DFT results

## Hg2Mg3Se3Te2 in Cm
r²SCAN results
volume per atom: 30 Å^3/atom

## SrBiPO₆ in #149
GGA-PBEsol results
lowest zone-centre optic mode frequency (negative when imaginary): 109.9 1/cm
relative permittivity εr (electronic contribution, averaged over directions): 4.429
direction-averaged n(0): 2.104

## Ga₄AlAs₂Sb₃ in #44
GGA-PBEsol results
lowest zone-centre optic mode frequency (negative when imaginary): 47.67 1/cm

## Sc₆FeSe₂ in #189
mBEEF results
D(E) averaged from about 0.2 eV below to about 0.2 eV above EF: 1.072 states/eV per atom

## LaLu5Ru4Ni2 in I4/mmm
HSE results
D(E) averaged from about 0.4 eV below to about 0.4 eV above EF: 0.366 states/eV per atom

## Mo₄AlRuN₂ in #187, -1.5% uniaxial strain along [11-20], other dimensions held
r²SCAN results
D(E) averaged from about 0.2 eV below to about 0.2 eV above EF: 0.594 states/eV per atom
E_strain: 3.173 meV per atom
uniaxial stress (tension positive): -5.557 GPa

## Zr₈Ir₅RhNi₂ in #8
GGA-PBEsol results
density: 11.31 g/cm³
mean nearest-neighbour distance: 2.653 Å
length of lattice vector a: 10.59 Å
b lattice parameter: 8.674 Å
c-axis lattice parameter: 8.034 Å
β angle of the conventional unit cell: 130.5 °

## LaYP₂ in #166
HSE results
remark: doubtful: it includes the strain energy of another functional's geometry
enthalpy of formation: -1.8 eV atom⁻¹

## Fe₂InSi in #123
MS-B86bl results
enthalpy of formation: 0.0 eV atom⁻¹

## BiOF, 2D sheet
DFT-LDA results
remark: doubtful: it includes the strain energy of another functional's geometry
enthalpy of formation: -2.0 eV atom⁻¹

## Cd₃HgS₄ in #38, +1.5% biaxial strain in the (010) plane, other dimensions held
r²SCAN results
strong optical absorption onset E_onset at 10 μm⁻¹: 2.490 eV
reflectance at 589 nm: 20.07 %
real refractive index (589 nm): 2.581
k at 589 nm: 0.304
real refractive index (193 nm): 2.143
k at 193 nm: 1.127

## rock-salt GeSe
r²SCAN results
enthalpy of formation: -0.1 eV atom⁻¹
lab value: GeSe (Pnma): formation enthalpy -50.3 kJ/mol (298.15 K, fluorine combustion calorimetry)

## Fe₆GaCd in #123
HSE results
remark: doubtful: it relaxed to a cell whose proportions differ from the given one's by over 8%
single-crystal elastic constant C13: 117.5 GPa
single-crystal elastic constant C33: 140.1 GPa
single-crystal elastic constant C44: 111.8 GPa
max. atomic spin moment ms: 3.171 μB
Voigt-Reuss-Hill Poisson ratio ν_VRH: 0.312

## Nb₅Mn₄Ru in #123
SevenNet-0 (machine-learned potential) results
remark: without LO-TO splitting
highest phonon wavenumber at q = 0 (without LO–TO splitting): 266 1/cm

## In5P2As3 in I-4m2
revPBE0 results
remark: doubtful: the k-mesh, or the interpolation on it, may be too coarse
calculated energy band gap: 1.2 eV
lab value: In5P2As3 (alloy, F-43m): band gap 0.79 eV (film, 77 K, photoluminescence)

## CdZn₂Se₃ in #156
GGA-PBEsol results
enthalpy of formation: -0.6 eV atom⁻¹

## InGa₂P₂Sb in #44
r²SCAN results
volume per atom: 25 Å^3/atom

## AlPSe in #11
RS-DDH results
calculated energy band gap: 1.7 eV

## Ca₂LaLuCu₂Se₆ in #6
GGA-PBEsol results
calculated energy band gap: 0.5 eV

## CdBi₂O₆ in #12
MACE-MPA-0 (machine-learned potential) results
remark: without LO-TO splitting
highest phonon wavenumber at q = 0 (without LO–TO splitting): 496 1/cm

## C14H12N2S4 in P-1, at 2 GPa
HSE06+D3 results
volume per atom: 10 Å^3/atom

## Y₂CoAuO₆ in #148
M06-SX results
remark: doubtful
max. atomic spin moment ms: 0.891 μB

## ScBi2S4 in R-3m, on the lattice of ScBi2Se4
DFT-LDA results
remark: doubtful: a control may not isolate what it is meant to, or may not be quite as described
D(E) averaged from about 0.2 eV below to about 0.2 eV above EF: 0.693 states/eV per atom

## CoPtNi2 in P4/mmm
rSCAN results
remark: doubtful
avg. Fermi velocity vF: 3.246 10⁵ m/s